Simulation summary

CeCr2CSi2 [P4/mmm], neutral Ce vacancy, 24-atom cell
functional: rMS-RPBEl
DOS within ~0.4 eV of E_F: 0.809 states/eV per atom

Ni3V2O8 [Cmce]
functional: mBJ
largest local magnetic moment (spin contribution): 1.761 μ_B
measured: ordered moment 2.28 μB (single crystal, for Ni, 0.1 K, single-crystal neutron diffraction)

(110)-oriented Cs₂NaCrF₆ surface [Fm3̄m], 9.2 Å film
functional: r2SCAN+rVV10
largest local magnetic moment (spin contribution): 2.550 μ_B

Au3Ag3Ga [P63/m]
functional: PET-OMat-S (machine-learned potential)
lowest q = 0 optical phonon frequency ν_opt (minus sign if imaginary): 47.40 1/cm

RbSbS2 [P-1], Bi substituting for S (site 1 of 4), 1 in 16
functional: r2SCAN+D3(BJ)-ATM
net magnetic moment of the simulation cell (spin only): 1 μ_B
largest local magnetic moment (spin contribution): 0.448 μ_B

KNa₂Sb, (110) thin film, about 8 Å thick
functional: HISS+SOC
calculated direct gap E_g,dir: 0.688 eV

(100)-oriented CaCuAl surface [Pnma], 7.0 Å film
functional: HSE06 hybrid DFT
work function Φ: 3.66 eV

SrGa2Al [Pnma]
functional: r2SCAN meta-GGA
lattice parameter along the a axis: 7.587 Å
unit-cell edge length b: 4.184 Å
c: 11.50 Å
density: 4.622 g/cm^3
mean nearest-neighbour (NN) spacing: 2.742 Å
minimum atomic pair distance r_min: 2.549 Å